## GeWO5 [I4mm]
MACE-MPA-0 (machine-learned potential) results
cell volume per atom: 17 Å³/atom

## Ir1 Mo1 Pt1 W1 [No. 25], -2% [001] uniaxial strain
MACE-MPA-0 (machine-learned potential) results
cell volume per atom: 15 Å³/atom

## Ti1 W1 [No. 221]
PW91 results
cell volume per atom: 16 Å³/atom

## manganese disilicide [No. 140]
PBE results
cell volume per atom: 13 Å³/atom

## Ba2 Hf1 O4 [No. 139]
CHGNet 0.3.0 (machine-learned potential) results
cell volume per atom: 17 Å³/atom

## Ca1 Ni4 O8 [No. 166]
CHGNet 0.3.0 (machine-learned potential) results
cell volume per atom: 12 Å³/atom

## wurtzite AlAs [P63mc]
PBE results
remark: doubtful
cell volume per atom: 24 Å³/atom
measured: AlAs (F-43m): volume = 22.67 Å³/atom (diffraction)

## Cl2 Mo1 N2 Nb1 [No. 187]
PBE+D3(BJ) results
cell volume per atom: 15 Å³/atom